DFT results

ordered In0.75Al0.25N in R3m, (0001)-plane biaxial strain: +1.6% by HSE03 => calculated band gap 0.77 eV
rock-salt ZrN, ε_biax = +1.5% in the (001) plane, all other strains zero by r²SCAN => calculated band gap 0.00 eV; vs expt.: unstrained ZrN (Fm-3m): band gap = 0 eV (a metal, no gap)
h-BN in P63/mmc, (0001)-plane biaxial strain: -1.5% by DFT-LDA => calculated band gap 3.53 eV; vs expt.: unstrained BN (hexagonal, P63/mmc): band gap = 5.8 eV (direct)
MgAgAs-type ErNiSb by GGA-PBE => calculated band gap 0.00 eV
ZrSiO4 in Cmmm by HSE03 => calculated band gap 2.81 eV; vs expt.: ZrSiO4 (phase not stated): band gap = 6.5 eV (approximate)
Hf2ZrGeO8 in P2 by r²SCAN => calculated band gap 4.41 eV
2H-SiC in P63mc by HSE => calculated band gap 3.24 eV; vs expt.: band gap = 3.2 eV (2H)
Ti2Ta2NbCo5 in P4/mmm, (110)-plane biaxial strain: -1.5% by GGA-PBEsol => calculated band gap 0.00 eV
ferroelectric LiNbO3 by HSE06@PBE => calculated band gap 5.45 eV; vs expt.: band gap = 4.0 eV (approximate)
CdZn3SeTe3 in P3m1, pressure: 4.5 GPa by HSE06@PBE => calculated band gap 1.09 eV
omega-WB2 by GGA-PBEsol => calculated band gap 0.00 eV; vs expt.: band gap = 0 eV (metallic, no gap)
Ir2GaPb in P-6m2, cell parameters taken from Ir2GaSb by GGA-PBE => calculated band gap 0.00 eV
WSe3 in P4/nmm by HSE => calculated band gap 0.00 eV
ordered GaSe0.25S0.75, 2D sheet, uniaxially strained in-plane by -0.8%, normal to a shortest lattice vector by r2SCAN+D3(BJ) => calculated band gap 2.85 eV
Zn4SSe2Te in Pmm2 by GLLB-SC => calculated band gap 2.04 eV
CsSr2AsCl2 in P-6m2 by HSE => calculated band gap 1.11 eV
SnPtSe4 in P-3m1, [11-20] axis strained uniaxially by +1.5% by r2SCAN+rVV10 => calculated band gap 0.00 eV
PtCo7Si4 in Pmm2 by GGA-PBEsol => calculated band gap 0.00 eV
Ba3C in P63/mcm by GGA-PBE => calculated band gap 0.00 eV
RhCo2Pt3 in P4/mmm, [100] axis strained uniaxially by +1% by optB86b-vdW => calculated band gap 0.00 eV
CsTlF3 in Fm-3m by GGA-PBEsol => calculated band gap 1.64 eV
VPbPCl, 2D sheet by BLYP => calculated band gap 0.00 eV
TaNbS5 in P21/m by GGA-PBE => calculated band gap 0.91 eV
Mg3P2 in P-3m1, ε_biax = +1% in the (0001) plane, all other strains zero by PBE0@PBE => calculated band gap 2.48 eV; vs expt.: unstrained Mg3P2 (Ia-3): band gap = 1.6 eV (approximate value)